Computed values

* fluorite-type AuIn₂, +1.8% shear, axes [001] and [110]: PBEsol calculated VBM–CBM gap 0.00 eV; vs measured: unstrained AuIn2 (Fm-3m): band gap = 0 eV (a metal, no gap)
* CoIrNb₂Ni₈ [P4̄m2, No. 115], under uniaxial strain of -0.8% in the [100] direction: r2SCAN calculated VBM–CBM gap 0.00 eV
* Al₂C₂CrTa₃ [P3m1, No. 156], (0001) biaxial strain, ε = +2%: SOGGA calculated VBM–CBM gap 0.00 eV
* Co₂Ge₂Pd [P4/mbm, No. 127]: PBEsol+DMFT calculated VBM–CBM gap 0.00 eV
* Br₂Cl₂K₂Mg [I4/mmm, No. 139]: r2SCAN calculated VBM–CBM gap 5.18 eV
* HfPdAuAl [F-43m]: HISS calculated VBM–CBM gap 0.00 eV
* CrF₆Ni [R3̄, No. 148], (0001) biaxial strain, ε = -3%: LDA (remark: doubtful: the run may have ended in a false, metastable or unconverged electronic or spin state) calculated VBM–CBM gap 0.00 eV
* cadmium cyanamide [R3̄m, No. 166], +1.2% shear, axes [112̄0] and [0001]: GLLB-SC calculated VBM–CBM gap 3.96 eV